Simulation summary

GW (G0W0@r²SCAN) gives an yttrium substitutional on scandium (Y_{Sc}) (9-fold site) in Sc₄N₂Te₃ (Pnma, #62) (site fraction 1/16) a calculated largest Eg near the Fermi energy of 2.209 eV and a calculated electronic gap between occupied and empty levels of 2.209 eV.

rVV10 predicts that a neutral boron interstitial defect (Bᵢ) in Sn₂Te₃ (R3̄m, #166) (in the tin-rich limit, using a cell of 35 atoms) has a defect formation energy of 1.28 eV.

DFT-r2SCAN predicts that Mg substituting for Ag in Ag3TaSSe3 (R3m) (1 in 12) has a total spin moment per cell of 1 Bohr magnetons and a maximum local spin moment of 0.259 Bohr magnetons.

DFT (LDA) gives a (110)-oriented Au₂Yb surface (I4/mmm, #139) (12.9 Å thick film) (remark: doubtful) a mean density of states in a window of roughly ±0.2 eV centred on EF of 0.276 states/eV per atom.

DFT-r2SCAN gives lithium persulfide (Fmmm, #69) a hole effective mass mh* harmonically averaged over directions of 0.803 mₑ.

DFT-PBEsol predicts that Al₄Ag₅Ni₃Ti₄ (P4̄3m, #215) has an incompressibility of 147 GPa.

PET-MAD-S 1.6 (machine-learned potential) gives In₄AgCu₃Te₈ (R3m, #160) a volume of 31.0 Å³ per atom.

DFT-r2SCAN gives the (010) surface of FePd6Au5 (Cmmm) (6.0 Å film) a work function φ of 5.15 eV.

DFT-r2SCAN gives Ag₅CuNi₈ (Amm2, #38) an average bond length from Ag to its 12 closest atoms of 2.733 Å.

DFT-PBEsol predicts that a (100)-oriented Zn₄BeS₅ surface (I4̄m2, #119) (5.6 Å thick film) has an average distance from each atom to its closest neighbor of 2.210 Å, a film thickness measured between the outermost atomic centers of 4.026 Å and a separation of the closest pair of atoms of 2.052 Å.

SCAN+rVV10 predicts that the (001) surface of NaHF2 (Pnnm) (5.2 Å film) has an electron affinity (EA) of 1.02 eV.

r²SCAN+D3(BJ)-ATM predicts that yttrium orthoaluminate (Pmc2₁, #26) has a volume of 10.8 Å³ per atom. As measured, YAlO3 (P63/mmc) has a volume of 12.34 Å³/atom (diffraction).

DFT (LDA) gives Co₃FeGe (Cmcm, #63) a calculated energy band gap of 0.00 eV.

r²SCAN+D3(BJ) gives CdZnI4 (P-4m2) a unit-cell edge length a of 4.256 Å and a cell parameter along the c axis of 12.76 Å.

DFT-HSE06 gives an isolated sheet of MoWS₃Se (remark: doubtful) an electron affinity (EA) of 3.69 eV.

DFT-r2SCAN gives a (110)-oriented Ca₄SrS₅ surface (C2/m, #12) (11.4 Å thick film) a calculated energy band gap of 2.46 eV.

optPBE-vdW predicts that a (110)-oriented W₃Nb₂Ta surface (P4/mmm, #123) (4.5 Å thick film) (remark: doubtful: it includes the strain energy of another functional's geometry) has a surface formation energy of 2.85 J m⁻².

DFT-PBEsol predicts that a (010)-oriented Al₄AuPdY₂ surface (Amm2, #38) (6.5 Å thick film) has a mean density of states in a window of roughly ±0.2 eV centred on EF of 0.739 states/eV per atom.

r²SCAN+D3(BJ) predicts that Se substituting for Te (next to 3 Sb) in BiSb3Te3 (C2/m) (1 in 18) has a calculated electronic gap between occupied and empty levels of 0.028 eV.

BEEF-vdW predicts that the (100) surface of PdAl3 (Pnma) (6.7 Å film) has a work function φ of 4.27 eV.

DFT-r2SCAN predicts that a neutral vacant hafnium site (Va_{Hf}) in Ga₂Hf (Cmmm, #65) (36 atoms/cell) has a mean density of states in a window of roughly ±0.4 eV centred on EF of 0.338 states/eV per atom.

HSE12s predicts that a (010)-oriented GaIn₃NAs₃ surface (Cm, #8) (4.0 Å thick film) has a calculated minimum direct band gap of 2.488 eV.

DFT-HSE06 predicts that In₃MnZr (P2/m, #10) (remark: not the ground state) has a magnetic moment of 0.83 μ_B/atom.

HSE06+D3(BJ) gives a sheet of NpO2F2 (R-3m) (1 layer) (remark: doubtful) an electron effective mass m* of 6.37 mₑ.